Simulation summary

1. TiPbS$_3$ (Pm$\bar{3}$m, no. 221), at a pressure of 6 GPa: PBEsol atomic volume 19.6 Å^3/atom
2. NiCu$_2$Co (Cm, no. 8): SevenNet-l3i5 (machine-learned potential) atomic volume 11.3 Å^3/atom
3. GeSiO4 (P-421m), -1.2% biaxial strain in the (001) plane: rigid-ion Morse (force field) atomic volume 8.7 Å^3/atom
4. Sc$_2$Ge$_2$Te$_5$ (P$\bar{3}$m1, no. 164), -3% equibiaxial strain in (0001): r2SCAN+rVV10 atomic volume 27.4 Å^3/atom
5. NaCl-type cerium monosulfide: TPSS atomic volume 22.7 Å^3/atom; vs measured: volume 24.11 Å³/atom (diffraction)
6. SnBaPCl (R3m, no. 160): PW91 atomic volume 32.9 Å^3/atom
7. Ru$_2$SrAs$_2$ (I4/mmm, no. 139): LDA atomic volume 18.7 Å^3/atom
8. Al$_2$In$_4$As$_3$Sb$_3$ (P3m1, no. 156): PBE+D3 atomic volume 30.4 Å^3/atom
9. InBAlN3 (P21), -1.2% uniaxial strain along [010]: MACE-MPA-0 (machine-learned potential) atomic volume 10.1 Å^3/atom
10. magnesium (R$\bar{3}$m, no. 166): LDA atomic volume 21.6 Å^3/atom; vs measured: Mg (P63/mmc): volume 23.24 Å³/atom (diffraction)
11. 4H-SiC (P63mc), -0.5% biaxial strain in the (0001) plane: GFN1-xTB (tight binding) atomic volume 11.2 Å^3/atom; vs measured: unstrained SiC (R3m): volume 10.33 Å³/atom (diffraction)
12. SnGe3Te4 (R-3m), +2.4% biaxial strain in the (10-10) plane: PBEsol atomic volume 27.8 Å^3/atom
13. GeSc$_3$SbSe$_7$ (P3m1, no. 156): rVV10 atomic volume 25.4 Å^3/atom
14. Ag$_3$CsS$_2$ (C2/m, no. 12): PET-OMat-S (machine-learned potential) atomic volume 25.1 Å^3/atom; vs measured: volume 24.09 Å³/atom (diffraction)
15. ordered Ba$_{0.5}$Sr$_{0.5}$TiO$_3$ (R3m, no. 160), +1% equibiaxial strain in (0001): rigid-ion Morse (force field) (remark: doubtful) atomic volume 12.7 Å^3/atom
16. ZrAl$_2$BaO$_6$ (R32, no. 155): SevenNet-l3i5+D3(BJ) (machine-learned potential) atomic volume 10.9 Å^3/atom
17. ordered VMoGe$_{1.5}$Si$_{2.5}$ (Amm2, no. 38): PBE atomic volume 14.0 Å^3/atom
18. B$_4$AlNP$_4$ (R3m, no. 160): r2SCAN atomic volume 11.6 Å^3/atom
19. HgIr$_4$Mn$_2$Ge (R$\bar{3}$m, no. 166), -1.5% equibiaxial strain in (0001): r2SCAN atomic volume 14.5 Å^3/atom
20. TaK$_2$SbO$_6$ (P4/mmm, no. 123), at a pressure of 4 GPa: PBEsol atomic volume 12.4 Å^3/atom
21. GaB$_2$As$_3$ (Imm2, no. 44), +0.5% equibiaxial strain in (001): revPBE atomic volume 17.5 Å^3/atom
22. Nb$_2$Zr$_2$HfN$_5$ (R3m, no. 160), +1.6% equibiaxial strain in (0001): PBE atomic volume 11.7 Å^3/atom
23. Bi$_2$Y$_2$SbCl (P3m1, no. 156): r2SCAN+rVV10 atomic volume 31.9 Å^3/atom
24. ordered Cd$_{0.5}$Zn$_{0.5}$S (P6$_3$mc, no. 186), +1% equibiaxial strain in (10$\bar{1}$0): PBEsol atomic volume 22.1 Å^3/atom